DFT results

We ran HSE06+D3 on an ultrathin sheet of Bi2Se2Te [R3m] (2-layer slab) and found that its calculated electronic band gap is 0.86 eV. In experiments on bulk Bi2Se2Te (alloy, R-3m), the band gap is 0.25 eV (ARPES at 10-80 K).
We ran SevenNet-l3i5 (machine-learned potential) on vanadium replacing Zr (4-fold site) in Zr5Ni4Al [P4/m] (substitution level 1/15) and found that its substitutional energy is 0.72 eV.
We ran mBEEF on Cu_i× in AcHgO6I [P312] (relative to the pure elements, supercell of 27 atoms) (remark: doubtful: it includes the strain energy of another functional's geometry) and found that its energy of formation is 2.57 eV.
We ran HISS on Nb5PdSe8 [P1] (dopants close together) (remark: doubtful: it includes the strain energy of another functional's geometry) and found that its binding energy Eb of the defect pair (negative for attraction) is 0.197 eV.
When a Ti3Zn2N(001) slab [P4132] (film 10.1 angstroms in thickness) is calculated with vdW-DF3-opt2 (remark: doubtful: it includes the strain energy of another functional's geometry), the E_surf is 2.39 J m⁻².
We ran DFT (r2SCAN) on an ilmenite-type magnesium metagermanate(10-11) slab (film 16.4 angstroms in thickness) and found that its CBM depth below vacuum is 2.94 eV.
When the (110) surface of HfPdCu [P4/mmm] (4.7 Å film) is calculated with OFR2 (remark: doubtful: it includes the strain energy of another functional's geometry), the E_surf is 1.68 J m⁻².
We ran DFT-PBEsol on a Heusler ZrCu2In(110) slab (film 9.0 angstroms in thickness) and found that its work function φ is 4.53 eV.
When CoNiW2P4 [P-3m1] is calculated with PET-OMat-S (machine-learned potential), the Hill shear modulus is 105.8 GPa, the Young's modulus E in the Hill approximation is 267.8 GPa, the single-crystal elastic constant C11 is 296.2 GPa, the single-crystal elastic constant C12 is 109.6 GPa, the single-crystal elastic constant C13 is 146.8 GPa and the single-crystal elastic constant C33 is 319.2 GPa.
When a Ta3TiC4(11-20) slab [R-3m] (film 7.8 angstroms in thickness) is calculated with DFT (r2SCAN), the E_surf is 3.59 J m⁻².
We ran DFT (r2SCAN) on Ti3Zn3N [Fd-3m] and found that its enthalpy of formation is -0.81 eV/atom.
We ran r2SCAN+SOC on the (100) surface of BaMg2AgZn [I4mm] (9.1 Å film) and found that its E_surf is 0.68 J m⁻².